Task: estimate the revPBE+D3(BJ) result for CaTl2Si2 (space group P4mm) (-0.5% biaxial strain in the (110) plane).
Answer: energy relative to the unstrained cell 0.301 meV/atom and mean in-plane stress, positive in tension -0.345 GPa

Q: What does LDA give for rhombohedral lanthanum iron oxide LaFeO3 (space group No. 167) (spin-polarized, FM) (remark: doubtful: it includes the strain energy of another functional's geometry)?
A: The energy of formation is -2.73 eV/atom.
When LaFeO3 (Pnma) is measured, the formation enthalpy is -1351 kJ/mol (compiled experimental thermochemistry).

Task: estimate the HSE06 result for C40 CrSi2 (P = 4.5 GPa).
Answer: calculated smallest direct gap 1.498 eV
As measured, CrSi2 (P6222) at ambient pressure has a smallest direct gap of 0.67 eV (optical absorption).

Task: estimate the PBEsol result for orthorhombic indium gold oxide InAuO (space group No. 67) (P = 15 GPa).
Answer: volume 15.5 Å³/atom

Q: What does PBE+U give for trigonal sodium iron titanium fluoride NaFeTiF6 (space group No. 150)?
A: The largest spin moment on one atom is 3.800 μB.

Task: estimate the r2SCAN+rVV10 result for tetragonal zinc lead sulfide ZnPbS2 (space group No. 129) (P = 2 GPa).
Answer: density of states within about 0.2 eV of the Fermi level 0.179 states/eV per atom

Task: estimate the LDA result for orthorhombic niobium titanium molybdenum nitride NbTiMoN3 (space group No. 38) (+0.8% biaxial strain parallel to (001)).
Answer: volume 9.9 Å³/atom

Task: estimate the PBE result for W4MoN5 (space group Cm) (-1% uniaxial strain along [100]).
Answer: density of states within about 0.2 eV of the Fermi level 0.535 states/eV per atom, energy relative to the unstrained cell 1.338 meV/atom and uniaxial stress, positive in tension -4.111 GPa

Q: What does PBEsol give for hexagonal CO2 (space group No. 194)?
A: The density is 2.325 g/cm³, the mean distance to the nearest neighbour is 1.366 Å, the lattice constant a is 4.465 Å, the lattice constant c is 7.280 Å and the mean distance from the C site to its 4 nearest neighbours is 1.366 Å.
Measurements on CO2 (solid, Pa-3) find a density of 1.607 g/cm³ (163 K).

Task: estimate the PBEsol result for Zn3As2O8 (space group C2/c) (remark: doubtful: it includes the strain energy of another functional's geometry).
Answer: energy of formation -1.39 eV/atom

Task: estimate the PBEsol result for trigonal Cd2Hg2S3Se (space group No. 156) (+2% biaxial strain parallel to (10-10)).
Answer: volume 26.5 Å³/atom

Q: What does PBEsol give for CeLaH4 (space group R-3m)?
A: The net moment is 0.14 μB/atom.

Q: What does r2SCAN give for α-Mg2SiO4?
A: The lattice constant a is 10.16 Å, the lattice constant b is 5.962 Å, the lattice constant c is 4.748 Å, the density is 3.249 g/cm³, the mean distance to the nearest neighbour is 1.754 Å and the shortest distance from Mg to another atom is 2.042 Å.
Experiment gives it a = 10.201, b = 5.984, c = 4.755 Å (diffraction, on the paper's own axes) and a density of 3.22 g/cm³ (olivine).

Q: What does PBE give for hexagonal magnesium yttrium telluride MgY2Te4 (space group No. 187) (+2% biaxial strain parallel to (0001))?
A: The hole mass (harmonic mean over directions) is 0.777 m_e, the energy relative to the unstrained cell is 5.545 meV/atom and the mean in-plane stress, positive in tension is 1.062 GPa.

Q: What does LDA give for smithsonite (ZnCO3) (P = 5 GPa) (remark: without LO-TO splitting)?
A: The top optical phonon is 1472 cm-1.
When ZnCO3 (R-3c) at ambient pressure is measured, the highest zone-centre phonon is 1408 cm⁻¹ (powder, Raman).

Q: What does PET-OMAD-S (machine-learned potential) give for cubic Ga4PN3 (space group No. 215) (+2% biaxial strain parallel to (111))?
A: The volume is 13.7 Å³/atom.

Q: What does PET-OMAD-S (machine-learned potential) give for tetragonal Ti-Ru-Rh-Al compound Ti2Ru3RhAl2 (space group No. 123) (+1% biaxial strain parallel to (001))?
A: The volume is 13.9 Å³/atom.

Q: What does r2SCAN give for Hf2VPtSi4 (space group Pm) (-1% uniaxial strain along [100])?
A: The volume is 15.9 Å³/atom.

Task: estimate the r2SCAN+SOC result for hexagonal Lu-Pd-In compound LuPdIn (space group No. 189) (-2% biaxial strain parallel to (0001)).
Answer: density of states within about 0.2 eV of the Fermi level 0.593 states/eV per atom

Q: What does PW91 give for rhombohedral LiNiSeTe (space group No. 160) (P = 12 GPa)?
A: The density of states within about 0.2 eV of the Fermi level is 0.498 states/eV per atom and the mean Fermi velocity is 4.439 10⁵ m/s.

Task: estimate the HSE06 result for Cs2AgTiF6 (space group Fm-3m) (on the lattice of Rb2AgTiF6).
Answer: largest spin moment on one atom 0.927 μB

Q: What does PBEsol give for thortveitite (Sc2Si2O7) (-1% biaxial strain parallel to (001))?
A: The energy relative to the unstrained cell is 1.879 meV/atom and the mean in-plane stress, positive in tension is -2.393 GPa.

Task: estimate the LDA result for AuGaGeSe4 (space group I-4).
Answer: hole mass (harmonic mean over directions) 0.149 m_e

Task: estimate the vdW-DF-C09 result for hexagonal Hf-Au-Ga compound HfAuGa (space group No. 187) (+4.5% biaxial strain parallel to (0001)) (remark: doubtful).
Answer: volume 18.6 Å³/atom

Q: What does LAK give for hexagonal Pd6AlBBi (space group No. 174)?
A: The calculated band gap is 0.00 eV.

Task: estimate the PBEsol result for In4GaAlN6 (space group Cm).
Answer: lattice constant a 12.48 Å, lattice constant b 3.395 Å, lattice constant c 8.136 Å, density 6.383 g/cm³, mean distance to the nearest neighbour 2.031 Å and β of the conventional cell 104.9 °

Q: What does PW91 give for monoclinic zirconium tantalum molybdenum silicide ZrTaMoSi6 (space group No. 3)?
A: The density of states within about 0.2 eV of the Fermi level is 0.306 states/eV per atom.

Task: estimate the PBE result for tetragonal Mn-Cu-Hg compound MnCuHg2 (space group No. 123).
Answer: density 12.24 g/cm³, mean distance to the nearest neighbour 2.827 Å, lattice constant a 3.157 Å, lattice constant c 7.073 Å and mean distance from the Hg site to its 12 nearest neighbours 2.951 Å

Task: estimate the PBEsol result for monoclinic zinc rhenium sulfide ZnReS4 (space group No. 10) (P = 3 GPa).
Answer: volume 16.1 Å³/atom

Q: What does PBE give for orthorhombic mercury copper phosphide Hg2CuP (space group No. 63) (remark: doubtful: it includes the strain energy of another functional's geometry)?
A: The energy of formation is 0.23 eV/atom.

Q: What does r2SCAN+rVV10 give for tetragonal Pb2GaSbO6 (space group No. 123)?
A: The volume is 12.4 Å³/atom.

Task: estimate the LDA result for cubic hafnium sulfide HfS2 (space group No. 205) (remark: doubtful: it includes the strain energy of another functional's geometry).
Answer: energy relative to the octahedral (1T) structure 255.3 meV/atom